Simulation summary

Task: estimate the DFT (r2SCAN) result for MgCd2S2Se in #44 (remark: without LO-TO splitting).
Answer: highest optical phonon frequency at Γ 333 cm⁻¹

Q: What does DFT (r2SCAN) give for VNi3Se4 in P-43m (remark: without LO-TO splitting)?
A: The highest optical phonon frequency at Γ is 349 cm⁻¹.

Task: estimate the DFT-PBEsol result for CdY2Ag in #225 (remark: without LO-TO splitting).
Answer: highest optical phonon frequency at Γ 143 cm⁻¹

Task: estimate the PET-OMat-S (machine-learned potential) result for La4RuZn in #65 (remark: without LO-TO splitting).
Answer: highest optical phonon frequency at Γ 137 cm⁻¹

Q: What does DFT (r2SCAN) give for MgCa2F6 in P-31m (+3% uniaxial strain along [0001]) (remark: without LO-TO splitting)?
A: The highest optical phonon frequency at Γ is 434 cm⁻¹.

When unstrained PbO2 (P42/mnm) is measured, the highest zone-centre phonon is 653 cm⁻¹ (Raman).
Q: What does DFT (r2SCAN) give for alpha-PbO2 (+3.6% shear strain between [001] and [100]) (remark: without LO-TO splitting)?
A: The highest optical phonon frequency at Γ is 625 cm⁻¹.

Q: What does PET-OMAD-S (machine-learned potential) give for L21 TiCu2Al (+1% biaxial strain in the (110) plane) (remark: without LO-TO splitting)?
A: The highest optical phonon frequency at Γ is 285 cm⁻¹.

As measured, CdTe (F-43m) at ambient pressure has a highest zone-centre phonon of 141 cm⁻¹ (Raman scattering).
Task: estimate the Stillinger-Weber (force field) result for wurtzite CdTe (at 4 GPa) (remark: without LO-TO splitting).
Answer: highest optical phonon frequency at Γ 187 cm⁻¹

Task: estimate the PET-MAD-S 1.6 (machine-learned potential) result for ZnCN2 in #166 (remark: without LO-TO splitting).
Answer: highest optical phonon frequency at Γ 2007 cm⁻¹

Task: estimate the r2SCAN+D3(BJ)-ATM result for HfTi2SiC4 in #156 (+0.8% biaxial strain in the (0001) plane) (remark: without LO-TO splitting).
Answer: highest optical phonon frequency at Γ 829 cm⁻¹

Q: What does DFT-PBEsol give for ZrTiSn2C4 in #156 (remark: without LO-TO splitting)?
A: The highest optical phonon frequency at Γ is 719 cm⁻¹.

Q: What does DFT (r2SCAN) give for ZrAgAu in #107 (remark: without LO-TO splitting)?
A: The highest optical phonon frequency at Γ is 192 cm⁻¹.

Task: estimate the DFT (r2SCAN) result for WNi2 in Immm (+1% biaxial strain in the (001) plane) (remark: without LO-TO splitting).
Answer: highest optical phonon frequency at Γ 270 cm⁻¹

Task: estimate the PET-OMAD-S (machine-learned potential) result for TiTa2N in #129 (remark: without LO-TO splitting).
Answer: highest optical phonon frequency at Γ 641 cm⁻¹

Q: What does PET-OMat-S (machine-learned potential) give for HfRuGa5 in #123 (remark: without LO-TO splitting)?
A: The highest optical phonon frequency at Γ is 259 cm⁻¹.

Task: estimate the HISS result for NbW3 in Immm (remark: without LO-TO splitting).
Answer: highest optical phonon frequency at Γ 279 cm⁻¹

Q: What does DFT-PBEsol give for AgCuCdSnTe4 in #82 (remark: without LO-TO splitting)?
A: The highest optical phonon frequency at Γ is 181 cm⁻¹.

Q: What does DFT (r2SCAN) give for GdCuO2 in #194 (at 1.5 GPa) (remark: without LO-TO splitting)?
A: The highest optical phonon frequency at Γ is 737 cm⁻¹.

Q: What does SevenNet-0 (machine-learned potential) give for ScHfS in #129 (remark: without LO-TO splitting)?
A: The highest optical phonon frequency at Γ is 262 cm⁻¹.

Task: estimate the PET-OMAD-S (machine-learned potential) result for RbPSSe2 in Immm (remark: without LO-TO splitting).
Answer: highest optical phonon frequency at Γ 505 cm⁻¹

Q: What does DFT-PBEsol give for Pt2SeS in #69 (-2.25% uniaxial strain along [100], other dimensions held) (remark: without LO-TO splitting)?
A: The highest optical phonon frequency at Γ is 412 cm⁻¹.

Q: What does PET-MAD-S 1.6 (machine-learned potential) give for NaInTe2 in #5 (remark: without LO-TO splitting)?
A: The highest optical phonon frequency at Γ is 188 cm⁻¹.

Q: What does DFT-PBEsol give for CuCdGaTe3 in #8 (remark: without LO-TO splitting)?
A: The highest optical phonon frequency at Γ is 212 cm⁻¹.

Task: estimate the MACE-MPA-0 (machine-learned potential) result for Sc2AgGa3 in P3m1 (remark: without LO-TO splitting).
Answer: highest optical phonon frequency at Γ 234 cm⁻¹

Task: estimate the DFT-PBEsol result for ZnPbP2 in P-4m2 (remark: without LO-TO splitting).
Answer: highest optical phonon frequency at Γ 313 cm⁻¹

Task: estimate the hybrid DFT (HSE06) result for NiTi in #11 (+2.4% shear strain between [100] and [010]) (remark: without LO-TO splitting).
Answer: highest optical phonon frequency at Γ 260 cm⁻¹

Experimentally, VBiO4 (C2/c) has a highest zone-centre phonon of 826 cm⁻¹ (monoclinic scheelite (clinobisvanite), powder, Raman spectroscopy).
Task: estimate the DFT-PBEsol result for monoclinic VBiO4 in #15 (remark: without LO-TO splitting).
Answer: highest optical phonon frequency at Γ 809 cm⁻¹

Task: estimate the GFN1-xTB (tight binding) result for In4GaN5 in #44 (remark: without LO-TO splitting).
Answer: highest optical phonon frequency at Γ 466 cm⁻¹

Q: What does PET-OMat-S (machine-learned potential) give for Ti2VSi3 in #38 (at 4 GPa) (remark: without LO-TO splitting)?
A: The highest optical phonon frequency at Γ is 407 cm⁻¹.

Q: What does PET-OMat-S (machine-learned potential) give for MnFeAgAl3 in #139 (remark: without LO-TO splitting)?
A: The highest optical phonon frequency at Γ is 364 cm⁻¹.

Task: estimate the DFT-PBEsol result for In2B2P3As in #160 (remark: without LO-TO splitting).
Answer: highest optical phonon frequency at Γ 701 cm⁻¹

Task: estimate the MACE-MPA-0 (machine-learned potential) result for Ta2W2Nb in #107 (remark: without LO-TO splitting).
Answer: highest optical phonon frequency at Γ 223 cm⁻¹